trigonal ScInPbI6 in P312
functional: SevenNet-l3i5 (machine-learned potential)
K0: 8 GPa

3R-Lu2CCl2, ε_[1-100] = -2%, uniaxial
functional: HSE06+D3(BJ)
computed smallest valence-to-conduction band gap at the same k-point: 1.759 eV

wurtzite HgTe in P63mc
functional: PET-MAD-S 1.6+D3(BJ) (machine-learned potential)
atomic volume: 34.9 Å3/atom
observed: HgTe (F-43m): volume = 33.85 Å³/atom (diffraction)

HfSn2S6, freestanding sheet
functional: DFT-LDA
EA: 5.92 eV

La2SnBr2 in R-3m, +1% biaxial strain in the (0001) plane
functional: HSE12
computed smallest valence-to-conduction band gap at the same k-point: 1.110 eV

Mg3Pt2Cd2 in R-3m, on the lattice of Mg3Pt2In2
functional: rSCAN
density of states N(E) averaged over approximately EF ± 0.2 eV: 0.345 states/eV per atom

double perovskite Sr2CoNbO6 in Fm-3m
functional: PET-MAD-S 1.6 (machine-learned potential)
remark: without LO-TO splitting
highest optical phonon frequency at Γ: 824 cm⁻¹

trigonal Sc2Ge2O5 in P-3m1
functional: r2SCAN+rVV10
a-axis length: 3.247 Å
c: 12.67 Å
ρ: 4.524 g/cm3
mean nearest-neighbor separation: 2.195 Å